Simulation summary

DFT (PBEsol) run on orthorhombic Bi2GaHf2TaZr3 (Amm2) finished: atomic volume = 21.3 Å³ per atom
r2SCAN meta-GGA run on rhombohedral AuNi3PtSc (R3m) finished: atomic volume = 13.9 Å³ per atom
HSE06 hybrid DFT run on rhombohedral LaO3Sc (R-3) finished: atomic volume = 14.3 Å³ per atom; vs measured: LaO3Sc (Pnma): volume = 13.31 Å³/atom (diffraction)
rev-vdW-DF2 run on InS (P-1) finished: atomic volume = 23.6 Å³ per atom; vs measured: InS (Pnnm): volume = 23.29 Å³/atom (diffraction)
r2SCAN meta-GGA run on triclinic Au4PdSn (P-1) finished: atomic volume = 17.9 Å³ per atom
HSE06 hybrid DFT run on hexagonal MoRu3 (P6_3/mmc) finished: atomic volume = 13.7 Å³ per atom
r2SCAN meta-GGA run on orthorhombic Cu2HgS4Sn (Fmm2) finished: atomic volume = 21.3 Å³ per atom
PET-OMAD-S (machine-learned potential) run on tetragonal AuNb5Pd4 (P4/mmm) finished: atomic volume = 15.9 Å³ per atom
PET-MAD-S 1.6 (machine-learned potential) run on monoclinic Ba3Bi4Sc2 (C2/m) finished: atomic volume = 40.1 Å³ per atom
DFT (PBEsol) run on tetragonal AlGe2Sb (I-42d) finished: atomic volume = 26.3 Å³ per atom
r2SCAN meta-GGA run on L11 AuCu finished: atomic volume = 14.8 Å³ per atom; vs measured: AuCu (P4/mmm): volume = 14.39 Å³/atom (diffraction)
DFT (PBEsol) run on monoclinic AlLa4SbSe2 (P2/m) finished: atomic volume = 29.9 Å³ per atom
DFT (PBEsol) run on AuAsTe (Pnma) finished: atomic volume = 27.4 Å³ per atom
r2SCAN meta-GGA run on orthorhombic Ge2IrSiSr (Fmm2) finished: atomic volume = 19.6 Å³ per atom
HSE06 hybrid DFT run on PbInGaO4 (Imma) finished: atomic volume = 13.7 Å³ per atom
DFT (PBEsol) run on trigonal Au3Sb2 (P-3m1) finished: atomic volume = 22.0 Å³ per atom